Calculated properties

crystal & symmetry & case & functional & remark & result & experimental value \\
\hline
Ni3Pd & C2/m & - & WC & - & magnetization M 0.6 Bohr magnetons per atom & Ni0.75Pd0.25 (alloy, Fm-3m): saturation moment per atom 0.59 μB \\
Co-Pt-Ni compound Co3Pt2Ni3 & P4mm & - & PET-OMat-S (machine-learned potential) & - & average volume per atom 12 Å3/atom & - \\
Pt-Pd-Ni compound PtPdNi2 & I4/mmm & - & SevenNet-0 (machine-learned potential) & without LO-TO splitting & ω_max(Γ) 224 1/cm & - \\
TaNbC2 & Cm & - & PW91 & doubtful: it includes the strain energy of another functional's geometry & E_f -0.7 eV/atom & - \\
Cd6S2SeTe3 & Cm & -2% biaxial strain in the (001) plane & DFT (LDA) & - & average volume per atom 28 Å3/atom & - \\
BiSbS3 & - & sheet & WC & - & electron affinity 5.3 eV & - \\
H4NiO2BrCl & Cm & - & DFT-PBE & - & largest atomic spin magnetic moment 1.500 μ_B & - \\
tantalum ruthenium nitride Ta4Ru2N3 & C2/m & biaxial ε∥ = +0.75%, (001) plane & DFT-PBEsol & - & average volume per atom 13 Å3/atom & - \\
Cd2SnGeO6 & R3 & - & SevenNet-0 (machine-learned potential) & without LO-TO splitting & ω_max(Γ) 596 1/cm & - \\
hafnium tin sulfide Hf3SnS8 & P-3m1 & (0001) biaxial strain, ε∥ = +3%, ε⊥ = 0 & PBE+D3(BJ) & - & mean NN distance 2.573 Å; shortest S nearest-neighbour distance 2.564 Å; longest S–neighbour distance in the first coordination sphere 2.599 Å & - \\
Sn3SSe5 & R3 & biaxial ε∥ = -1.5%, (0001) plane & LAK & - & electron effective mass m* 0.33 m_e & - \\
ordered Ga0.75In0.25N & Amm2 & - & HSE06@PBE & - & computed minimum vertical band gap 1.926 eV & Ga0.75In0.25N (alloy, wurtzite, P63mc): band gap 2.71 eV (film, spectroscopic ellipsometry) \\
hexagonal close-packed metallic silver & - & (0001) biaxial strain, ε∥ = +3%, ε⊥ = 0 & DFT-PBEsol & - & electronic density of states near the Fermi level (within about 0.2 eV) 0.294 states/eV per atom; Fermi-surface average of vF 12.90 10⁵ m/s; mean in-plane normal stress in the tension-positive convention 6.568 GPa & - \\
LuNi2 Laves phase & Fd-3m & +0.8% uniaxial strain parallel to [001] & DFT-PBE & - & computed band gap 0.0 eV & - \\
CoAu6Si & P4/mmm & - & DFT-PBEsol & - & magnetization M 0.0 Bohr magnetons per atom & - \\
Ge4SSeTe2 & Pm & under +2.25% shear between [100] and [010] & DFT-PBE & - & computed band gap 0.3 eV & - \\